{"compound": "B2 WMo", "space_group": "Pm-3m", "method": "SevenNet-0 (machine-learned potential)", "ΔE_f [eV per atom]": -0.03}
{"compound": "Ba4Hf3ZrO10S2", "space_group": "P4mm", "method": "DFT-PBE", "hole effective mass (harmonic mean over directions) [mₑ]": 0.640}
{"compound": "8H-zinc sulfide", "method": "SevenNet-l3i5 (machine-learned potential)", "cell volume per atom [Å3/atom]": 20.2, "measured": "volume = 19.71 Å³/atom (8-layer polytype, diffraction)"}
{"compound": "MnP-type rhodium germanide", "system": "+2.4% [100] uniaxial strain", "method": "DFT-r2SCAN", "remark": "doubtful", "longest Ge–X distance (X = first-shell neighbor) [Å]": 2.880}
{"compound": "Ga2CS", "space_group": "R3m", "system": "-2% uniaxial strain along [0001]", "method": "PET-OMat-S (machine-learned potential)", "remark": "without LO-TO splitting", "highest optical phonon frequency at Γ [cm⁻¹]": 615}
{"compound": "Al2 Ga2 O8 Si1", "space_group": "C2/m", "method": "DFT-PBEsol", "ΔE_f [eV per atom]": -2.53}
{"compound": "Gd1 H6 La1", "space_group": "R-3m", "method": "DFT-PBE", "ΔE_f [eV per atom]": -0.56}
{"compound": "Mn3 Ru3 Sn2", "space_group": "P4mm", "method": "PET-OMat-S (machine-learned potential)", "Hill shear modulus [GPa]": 50.77, "polycrystalline Young's modulus (Hill) [GPa]": 131.9, "second-order elastic constant C11 [GPa]": 157.4, "second-order elastic constant C12 [GPa]": 58.61, "second-order elastic constant C13 [GPa]": 104.7, "second-order elastic constant C33 [GPa]": 144.1}
{"compound": "Nb1 Ni4 Sn1", "space_group": "F-43m", "method": "PET-OMat-S (machine-learned potential)", "cell volume per atom [Å3/atom]": 13.3}
{"compound": "ScAl2", "space_group": "Fd-3m", "system": "on the lattice of DyAl2", "method": "DFT-PBEsol", "remark": "doubtful", "mean density of states in a window of roughly ±0.2 eV centred on E_F [states/eV per atom]": 0.638}
{"compound": "lithium indium oxide", "space_group": "R-3m", "method": "MACE-MPA-0 (machine-learned potential)", "relative total energy (P4/mmm phase taken as zero) [meV atom⁻¹]": -306.1}
{"compound": "Sn6S", "space_group": "P-31c", "system": "+1% biaxial strain in the (0001) plane, other dimensions held", "method": "rev-vdW-DF2", "calculated VBM–CBM gap [eV]": 0.00}
{"compound": "Cr1 Ge1 Te3", "system": "atomically thin sheet, +2% in-plane biaxial strain", "method": "DFT-PBE", "electron affinity χ [eV]": 4.60}
{"compound": "Al1 As3 Ga2", "space_group": "P-4m2", "system": "+3% (110) biaxial strain", "method": "r2SCAN0", "calculated VBM–CBM gap [eV]": 2.16}
{"compound": "ordered Ge0.5Si2.5N4", "space_group": "Pm", "system": "+2.4% (010) biaxial strain", "method": "MACE-MPA-0 (machine-learned potential)", "E(ε) − E(0) [meV atom⁻¹]": 18.87, "mean in-plane stress (negative in compression) [GPa]": 11.18}
{"compound": "Cu4 Ga1 In3 O8", "space_group": "P2/m", "method": "DFT (LDA)", "remark": "doubtful", "hole effective mass (harmonic mean over directions) [mₑ]": 2.827}
{"compound": "ferric oxide", "space_group": "R-3c", "system": "-4.5% (0001) biaxial strain", "method": "DFT-PBEsol", "mean density of states in a window of roughly ±0.2 eV centred on E_F [states/eV per atom]": 0.718, "spin polarization around the Fermi energy [%]": -96.70, "highest spin magnetic moment among all atomic sites [μB]": 0.935, "mean in-plane stress (negative in compression) [GPa]": -15.96, "measured": "unstrained Fe2O3 (α, corundum, R-3c): ordered moment = 5 μB (for Fe, approximate, neutron diffraction)"}
{"compound": "α-aluminum fluoride", "method": "WC", "CBM effective mass [mₑ]": 0.60}
{"compound": "indium arsenide", "space_group": "P63/mmc", "method": "DFT-PBEsol", "mean density of states in a window of roughly ±0.2 eV centred on E_F [states/eV per atom]": 0.396, "average band velocity magnitude at E_F [10⁵ m/s]": 8.078}
{"compound": "RuFe", "space_group": "Cmmm", "system": "at 16 GPa", "method": "DFT-PBEsol", "total magnetic moment per atom [μB/atom]": 1.53}
{"compound": "ordered GaP0.4As0.6", "space_group": "R3m", "system": "-4.5% (0001) biaxial strain", "method": "PET-OMAD-S (machine-learned potential)", "E(ε) − E(0) [meV atom⁻¹]": 47.78, "mean in-plane stress (negative in compression) [GPa]": -8.381}
{"compound": "Ag1 Co1", "space_group": "P-3m1", "system": "lattice parameters set to CoCu values", "method": "DFT-PBE", "average nearest-neighbor distance [Å]": 2.400, "⟨d_NN⟩ (Ag site, 12-fold coordination) [Å]": 2.588}
{"compound": "In1 Lu1 V1", "space_group": "Fmm2", "system": "-0.75% (010) biaxial strain", "method": "DFT-PBEsol", "longest Lu–X distance (X = first-shell neighbor) [Å]": 3.565, "out-of-plane strain normal to (010) [%]": 0.442}
{"compound": "ordered In1.5Al0.5O3", "space_group": "R3", "system": "-2.4% (0001) biaxial strain", "method": "HSE06@PBE", "calculated VBM–CBM gap [eV]": 3.53}
{"compound": "Cs2AgInCl6 double perovskite", "space_group": "Fm-3m", "system": "-1% uniaxial strain along [111]", "method": "DFT-PBEsol", "remark": "without LO-TO splitting", "highest optical phonon frequency at Γ [cm⁻¹]": 278, "measured": "unstrained Cs2AgInCl6 (Fm-3m): highest zone-centre phonon = 298 cm⁻¹ (powder, Raman spectroscopy)"}
{"compound": "InGaSeTe", "space_group": "R3m", "method": "PET-OMAD-S+D3(BJ) (machine-learned potential)", "cell volume per atom [Å3/atom]": 27.3}
{"compound": "Co1 Ge1 Pt1 Si1", "space_group": "P4mm", "method": "PET-OMat-S (machine-learned potential)", "ΔE_f [eV per atom]": -0.30}
{"compound": "Tl3BiF6", "space_group": "Fm-3m", "system": "at 2 GPa", "method": "DFT-PBE", "calculated VBM–CBM gap [eV]": 1.55}
{"compound": "Cu4 Nb5 Si4", "space_group": "I4/m", "method": "DFT-r2SCAN", "mean density of states in a window of roughly ±0.4 eV centred on E_F [states/eV per atom]": 0.316}
{"compound": "As1 Bi1 Se2 Te1", "system": "atomically thin sheet, -1% in-plane biaxial strain", "method": "DFT-PBE", "average nearest-neighbor distance [Å]": 2.811, "vertical distance between the top and bottom atoms [Å]": 7.129, "shortest center-to-vertex distance in the Te coordination polyhedron [Å]": 2.982, "longest Te–X distance (X = first-shell neighbor) [Å]": 3.256}
{"compound": "Al1 C4 Ga1 Mn4", "space_group": "C2/m", "method": "WC", "remark": "not the ground state", "mean density of states in a window of roughly ±0.2 eV centred on E_F [states/eV per atom]": 0.670, "spin polarization around the Fermi energy [%]": -47.08, "highest spin magnetic moment among all atomic sites [μB]": 2.202}
{"compound": "GaBP2", "space_group": "P-4m2", "system": "at 1.5 GPa", "method": "MACE-MPA-0 (machine-learned potential)", "cell volume per atom [Å3/atom]": 15.3}